crystal  space group  case  theory  result  expt.
lutetium scandium manganese oxide LuScMn2O6  P-3m1  -  GGA-PBEsol  volumetric mass density 6.255 g/cm3; mean nearest-neighbor separation 1.955 Å; cell length a 3.407 Å; c-axis lattice parameter 11.24 Å; average nearest-neighbor distance at the 6-coordinate Lu site 2.195 Å  -
yttrium indium gallium oxide YInGa2O6  Cm  -  GGA-PBE  volumetric mass density 5.705 g/cm3; mean nearest-neighbor separation 1.969 Å; cell length a 12.39 Å; b-axis length 3.379 Å; c-axis lattice parameter 6.148 Å; lattice angle β of the conventional cell 96.95 degrees  -
half-Heusler IrMnSb  -  +2.4% uniaxial strain along [001]  GGA-PBEsol  volumetric mass density 11.12 g/cm3; mean nearest-neighbor separation 2.616 Å; minimum first-shell distance around Sb 2.616 Å; longest center-to-vertex distance in the Sb coordination polyhedron 2.616 Å; average Poisson strain -0.914 %  -
vanadium iridium nickel silicide V2IrNiSi2  R3m  -  GGA-PBEsol  volumetric mass density 7.875 g/cm3; mean nearest-neighbor separation 2.368 Å; cell length a 3.937 Å; c-axis lattice parameter 19.27 Å; average nearest-neighbor distance at the 8-coordinate Ir site 2.447 Å  -
CuSO4  Pmn21  -  GGA-PBEsol  volumetric mass density 4.019 g/cm3; mean nearest-neighbor separation 1.573 Å; cell length a 5.448 Å; b-axis length 5.045 Å; c-axis lattice parameter 4.798 Å; average nearest-neighbor distance at the 6-coordinate Cu site 2.105 Å  CuSO4 (chalcocyanite, Pnma): density = 3.89 g/cm³ (calculated from the cell, X-ray cell)
Al3BN2As2  Pmm2  -  GGA-PBEsol  volumetric mass density 4.106 g/cm3; mean nearest-neighbor separation 1.937 Å; cell length a 2.933 Å; b-axis length 3.580 Å; c-axis lattice parameter 10.38 Å; average nearest-neighbor distance at the 4-coordinate N site 1.852 Å  -
cubic perovskite YAlO3  -  at 2 GPa  GGA-PBEsol  volumetric mass density 5.526 g/cm3; mean nearest-neighbor separation 1.985 Å; shortest distance between aluminum and a neighbouring atom 1.833 Å  YAlO3 (Pnma) at ambient pressure: density = 5.37 g/cm³ (298 K, Ce-activated)
fluorite-type SnO2  Fm-3m  -  GGA-PBE  volumetric mass density 7.420 g/cm3; mean nearest-neighbor separation 2.221 Å; cell length a 5.129 Å; average nearest-neighbor distance at the 8-coordinate Sn site 2.221 Å  SnO2 (tetragonal, P42/mnm): density = 7 g/cm³
magnesium cobalt germanide MgCo6Ge6  P6/mmm  -  GGA-PBE  volumetric mass density 7.882 g/cm3; mean nearest-neighbor separation 2.447 Å; cell length a 5.066 Å; c-axis lattice parameter 7.713 Å; average nearest-neighbor distance at the 20-coordinate Mg site 3.047 Å  a = 5.071, c = 7.745 Å (diffraction)
lead chloride PbCl2  Fm-3m  -1.5% uniaxial strain along [110]  GGA-PBEsol  volumetric mass density 5.580 g/cm3; mean nearest-neighbor separation 2.982 Å; minimum first-shell distance around Pb 2.982 Å; longest center-to-vertex distance in the Pb coordination polyhedron 3.010 Å; average Poisson strain 0.602 %  unstrained PbCl2 (Pnma): density = 5.85 g/cm³ (293 K)
zinc-blende GaP  F-43m  -  GGA-PBE  volumetric mass density 4.015 g/cm3; mean nearest-neighbor separation 2.383 Å; cell length a 5.502 Å; average nearest-neighbor distance at the 4-coordinate Ga site 2.383 Å  density = 4.13 g/cm³ (zincblende, 300 K), a = 5.451 Å (zincblende, 298 K)
intermetallic PdCo2  P-3m1  -  GGA-PBEsol  volumetric mass density 10.35 g/cm3; mean nearest-neighbor separation 2.457 Å; cell length a 2.587 Å; c-axis lattice parameter 6.210 Å; average nearest-neighbor distance at the 12-coordinate Pd site 2.611 Å  -